Heusler GdAg2In: calculated and measured properties

Volume: calculated: DFT (r2SCAN) 21.39 Å³/atom; DFT (PBEsol) 20.72 Å³/atom; PET-OMat-S (machine-learned potential) 21.88 Å³/atom; DFT (PBE) 22.03 Å³/atom | measured: 21.12 Å³/atom (diffraction)
Lattice constant a: calculated: DFT (PBEsol) 6.921 Å | measured: 6.965 Å